HoNi10Si2 (P4/nmm): theory against experiment

Volume
- calculated, r2SCAN meta-GGA: 11.63 Å³/atom
- calculated, DFT (PBE): 11.91 Å³/atom
- experiment: 11.98 Å³/atom (diffraction)

Lattice constant a
- calculated, DFT (PBE): 8.151 Å
- experiment: 8.176 Å (diffraction)

Lattice constant c
- calculated, DFT (PBE): 4.662 Å
- experiment: 4.657 Å (diffraction)